MnTe2 (manganese ditelluride) in R-3m, no. 166, biaxially strained by -1.6% in the (0001) plane; r2SCAN+rVV10; average volume per atom 26 Å³/atom; vs experiment: unstrained MnTe2 (Pa-3): volume = 27.89 Å³/atom (diffraction)
intermetallic MnZn4Sn in R3m, no. 160; PET-OMat-S (machine-learned potential) (remark: doubtful); average volume per atom 17 Å³/atom
intermetallic Ba2InBi5 in I4mm, no. 107, under uniaxial strain of -1.2% in the [110] direction; DFT-HSE06; average volume per atom 34 Å³/atom
C7H7ClO4 in P-1, +1.5% biaxial strain in the (010) plane; HSE06+D3; average volume per atom 10 Å³/atom; vs experiment: unstrained C7H7ClO4 (P-1): volume = 10.36 Å³/atom (120 K, diffraction)
intermetallic Zr2CoNiPb2 in P-4m2, no. 115; DFT-PBEsol; average volume per atom 19 Å³/atom
intermetallic ScIr2Cd in Fm-3m, no. 225; mBEEF; average volume per atom 16 Å³/atom
ScPdNS in P4/mmm; mBEEF; average volume per atom 14 Å³/atom
rubidium copper silver selenide (RbCuAg2Se2) in C2/m, no. 12; WC (remark: doubtful: it relaxed to a cell whose proportions differ from the given one's by over 8%); average volume per atom 28 Å³/atom
Ta6V2Pd in Immm; SevenNet-0 (machine-learned potential) (remark: doubtful: it relaxed to a cell whose proportions differ from the given one's by over 8%); average volume per atom 17 Å³/atom
intermetallic ScIr2Ga4 in R-3m, no. 166; r2SCAN+rVV10; average volume per atom 16 Å³/atom
gamma-gallium selenide in R3m, no. 160, under uniaxial strain of +1% in the [11-20] direction; HSE06+D3; average volume per atom 25 Å³/atom; vs experiment: unstrained GaSe (P63/mmc): volume = 24.13 Å³/atom (diffraction)
intermetallic Ta5Ir4Pd in P4/mmm, no. 123; PET-MAD-S 1.6 (machine-learned potential); average volume per atom 16 Å³/atom
tin lead silicide (Sn2Pb3Si3) in Amm2, no. 38; DFT-PBEsol; average volume per atom 31 Å³/atom
C8H8OSe2 in P-1, no. 2; r2SCAN+D3(BJ); average volume per atom 11 Å³/atom
ScZn2Ga in Cmcm; DFT-PBEsol; average volume per atom 16 Å³/atom
Al2SSe2 in I41md, no. 109; DFT-HSE06; average volume per atom 27 Å³/atom
zirconium lead carbide (Zr2PbC) in P63/mmc, no. 194; r2SCAN+SOC; average volume per atom 19 Å³/atom
TaNi6Si in P4/mmm; PET-OMat-S (machine-learned potential); average volume per atom 12 Å³/atom
intermetallic Mg4TaAg5 in P4/mmm, no. 123; DFT-PBEsol; average volume per atom 17 Å³/atom
C12H12Te4 in C2/m, no. 12, external pressure of 4.5 GPa; HSE06+D3; average volume per atom 11 Å³/atom
β-Mn2V2O7 in C2/m, -1.6% biaxial strain in the (001) plane; GAM; average volume per atom 13 Å³/atom; vs experiment: unstrained Mn2V2O7 (C2/m): volume = 12.85 Å³/atom (diffraction)
intermetallic SrPdSn4 in Cmcm, no. 63; PET-OMAD-S (machine-learned potential); average volume per atom 25 Å³/atom
MnFeHfSi2 in I-4m2; DFT-PBEsol; average volume per atom 14 Å³/atom
BaAlBO3F2 in P63/m, no. 176, external pressure of 4 GPa; DFT-HSE06; average volume per atom 12 Å³/atom; vs experiment: BaAlBO3F2 (P63/m) at ambient pressure: volume = 12.12 Å³/atom (diffraction)